When Fe (Im-3m) is measured, the volume is 11.78 Å³/atom (298 K, diffraction). AM05 gives bcc Fe (Im-3m) a volume of 10.8 Å³/atom. PBE predicts that SSe5Zn6 (Cm, monoclinic) has a volume of 23.0 Å³/atom.